DFT results

Q: What does r2SCAN+rVV10 give for Au2SbAsTe2 [P1]?
A: The net magnetic moment μ is 0.0 μB/atom.

Task: estimate the r2SCAN result for the (001) surface of Cu11Zn3GeS15 [Cm].
Answer: specific surface energy 0.4 J/m2

Q: What does r2SCAN give for AlLu3CaSiO9 [P21/c]?
A: The G-modulus is 64 GPa and the Young's modulus is 166 GPa.

Task: estimate the r2SCAN+rVV10 result for TlKSe [Pbcm].
Answer: G-modulus 10 GPa and Young's modulus 26 GPa

Q: What does r2SCAN give for Mg3K2Te4 [Pm]?
A: The high-frequency dielectric constant is 4.59.

Task: estimate the r2SCAN result for the (111) surface of DyGaSn [Cmcm].
Answer: specific surface energy 0.8 J/m2

Task: estimate the r2SCAN result for AlScF6 [R-3].
Answer: ΔHf -4.1 eV per atom

Q: What does r2SCAN give for the (100) surface of double perovskite Sr2AlTaO6 [Fm-3m]?
A: The specific surface energy is 1.4 J/m2.

Task: estimate the HSE06 result for LuV(BO3)2 [R-3].
Answer: computed min. direct gap 3.52 eV and computed band-gap energy (incl. SOC) 3.38 eV

Task: estimate the HSE06 result for cubic barium zirconium oxide.
Answer: average volume per atom 15 Å³ per atom
Experiment gives it a volume of 14.73 Å³/atom (diffraction).

Task: estimate the r2SCAN result for wurtzite lanthanum mononitride.
Answer: density ρ 5.79 g cm⁻³, E_hull (compound itself excluded from the hull) 26 meV atom⁻¹ and atomisation energy per atom 5.86 eV per atom
In experiments on LaN (Fm-3m), the cohesive energy is 289 kcal/mol (six-coordinate structure). In experiments on LaN (cubic, Fm-3m), the density is 6.85 g/cm³ (theoretical (fully dense) density).

Task: estimate the r2SCAN result for Li2Ti2NiPdIn2 [P-4m2].
Answer: net magnetic moment μ 0.0 μB/atom